DFT results

Compound; Space group; Case; Functional; Remark; V/N [Å3/atom]; expt.
Ga2S2Se; Imm2; +2.4% biaxial strain in the (100) plane; DFT-PBE; -; 25.1; -
CuAlTe2; I-42d; -; PET-OMAD-S+D3(BJ) (machine-learned potential); -; 26.0; -
Cd7Pb; P4/mmm; -; DFT-PBEsol; -; 22.4; -
ordered EuS0.5Te0.5; P4/mmm; -; DFT-PBE; doubtful; 30.4; -
YInN2 (yttrium indium nitride); P4/mmm; at 3 GPa; DFT-PBEsol; -; 13.5; -
SrO2 (strontium oxide); I4/mmm; -; optB88-vdW; -; 14.3; volume 13.76 Å³/atom (diffraction)
ideal β-cristobalite GeO2; Fd-3m; -; WC; -; 20.9; GeO2 (P42/mnm): volume 9.21 Å³/atom (diffraction)
AlGaNP; Pmm2; +1% biaxial strain in the (010) plane; DFT-PBE; -; 15.7; -
Ta2MoN3 (tantalum molybdenum nitride); P-6m2; at 4 GPa; DFT-r2SCAN; -; 10.5; -
Nb3GeO8; P4/mmm; -; PBE+U; -; 10.7; -
ordered Hf0.25Ti0.75O2; C222; -3% biaxial strain in the (100) plane; DFT-PBEsol; -; 11.7; -
intermetallic FeCoPd; P3m1; -; DFT-PBE; -; 13.0; -